Computed values

## C14H10Br4FeS9 (P-1)
rVV10 results
remark: without LO-TO splitting
highest zone-center phonon: 3044 cm⁻¹

## FeSi2 (P6/mmm)
HISS results
volume: 13.7 Å³ per atom
lab value: FeSi2 (P4/mmm): volume = 12.47 Å³/atom (diffraction)

## ordered Ag4Al1.5Ga1.5 (Pm, no. 6), ordered, space group Pm, 29% unlike pairs
HSE results
remark: doubtful: it includes the strain energy of another functional's geometry
energy relative to the Pm order with 67% unlike pairs: -4.106 meV/atom

## PtSeTe (P3m1, no. 156)
HSE results
density of states within about 0.2 eV of the Fermi level: 0.341 states/eV per atom

## NbTa2SbO10 (Cm, no. 8)
PET-OMat-S (machine-learned potential) results
remark: without LO-TO splitting
highest zone-center phonon: 940 cm⁻¹

## CrBaS2 (P4/nmm, no. 129), +3% biaxial strain parallel to (001)
GGA-PBEsol results
energy relative to the unstrained cell: 18.65 meV/atom
mean in-plane stress, positive in tension: 4.139 GPa

## Al3PdY4 (Pmm2, no. 25)
PET-OMat-S (machine-learned potential) results
remark: without LO-TO splitting
highest zone-center phonon: 321 cm⁻¹

## Ba2PbMnO6 (P-3m1), spins parallel
LDA+U results
magnetic moment: 0.30 μB per atom

## Pt5Rh2 (C2/m, no. 12), +2% [100] uniaxial strain
PET-OMAD-S (machine-learned potential) results
volume: 14.6 Å³ per atom

## BiSn4As2 (P1, no. 1)
PET-OMat-S (machine-learned potential) results
formation energy: 0.03 eV per atom

## Ge2PN3 (P21)
evGW0@r2SCAN results
onset of strong absorption (10 per μm): 2.725 eV
reflectance at 589 nm: 27.65 %
refractive index at 589 nm: 3.218
extinction coefficient at 589 nm: 0.000
refractive index at 193 nm: 2.458
extinction coefficient at 193 nm: 1.762

## ordered In0.5Ga0.5As (P3m1, no. 156)
r²SCAN results
formation energy: -0.38 eV per atom

## AgLaSrSe3 (C2/m, no. 12), -1.5% biaxial strain parallel to (010)
r²SCAN results
volume: 27.6 Å³ per atom

## Ir2MoMg (P4/mmm, no. 123)
GGA-PBEsol results
density of states within about 0.2 eV of the Fermi level: 0.593 states/eV per atom
mean Fermi velocity: 5.703 10⁵ m/s
shear modulus (Hill average): 121.3 GPa
Young's modulus (Hill average): 304.6 GPa
elastic constant C11: 434.1 GPa
elastic constant C12: 81.42 GPa

## PbPu3 (P4mm, no. 99)
rMS-RPBEl results
remark: doubtful: it includes the strain energy of another functional's geometry
formation energy: -0.34 eV per atom

## C7H10O5 (P1)
DD-r2SCANH results
computed smallest direct gap: 9.290 eV

## Ti4NbW3Cu4 (P-1), at 10 GPa
r2SCAN+SOC results
density of states within about 0.4 eV of the Fermi level: 0.605 states/eV per atom

## K2GeBr6 (I4/m)
HSEsol results
onset of strong absorption (10 per μm): 2.948 eV
reflectance at 589 nm: 11.87 %
refractive index at 589 nm: 2.051
extinction coefficient at 589 nm: 0.001
refractive index at 193 nm: 2.413
extinction coefficient at 193 nm: 1.078

## Zn2Sb2O7 (C2/m), +1.2% uniaxial strain along [001]
HSE results
volume: 14.6 Å³ per atom

## SnCdCu2Te4 (I-42m, no. 121), +1.5% [100] uniaxial strain
r2SCAN0 results
computed band gap: 1.39 eV

## MoRu2 (C2/m), +1% uniaxial strain along [100]
r²SCAN results
computed band gap: 0.00 eV

## IrCr2 (Fd-3m, no. 227), +0.5% biaxial strain parallel to (001)
optB86b-vdW results
computed band gap: 0.00 eV

## Sc2O3 (P6_3mc, no. 186), at 12 gigapascals
mBEEF results
onset of strong absorption (10 per μm): 3.069 eV
reflectance at 589 nm: 16.93 %
refractive index at 589 nm: 2.398
extinction coefficient at 589 nm: 0.000
refractive index at 193 nm: 2.820
extinction coefficient at 193 nm: 1.149
lab value: Sc2O3 (Ia-3) at ambient pressure: refractive index = 1.994 (at 589 nm)

## 15R-SiC
GGA-PBEsol results
electron effective mass: 0.34 electron masses
lab value: electron mass = 1 m_e (15R)

## TaCu3S3Te (R3m, no. 160)
MACE-MPA-0 (machine-learned potential) results
shear modulus (Hill average): 22.09 GPa
Young's modulus (Hill average): 53.91 GPa
elastic constant C11: 61.66 GPa
elastic constant C12: 14.70 GPa
elastic constant C13: 20.99 GPa
elastic constant C33: 52.52 GPa

## cubic TaScPb2O6 (Fm-3m, no. 225)
r²SCAN results
volume: 13.5 Å³ per atom

## ordered ScAs0.5Sb0.5 (P4/mmm, no. 123)
r2SCAN+SOC results
remark: doubtful: it includes the strain energy of another functional's geometry
formation energy: -1.30 eV per atom

## RuFeCa3S8 (R3m, no. 160)
r²SCAN results
magnetic moment: 0.29 μB per atom

## TaRuGe (P-6m2)
HSE results
elastic Debye temperature: 373.1 K

## ε-In2S3
r²SCAN results
computed band gap: 1.01 eV
lab value: In2S3 (β, I41/amd): band gap = 2.0 eV (direct)

## NbCo3Si2 (P4/mmm), on the lattice of NbCo3Al2
r²SCAN results
magnetic moment: 0.25 μB per atom

## Mo2WIr3AlGe2 (Pm)
r²SCAN results
mean distance from the Ir site to its first shell of neighbours: 2.720 Å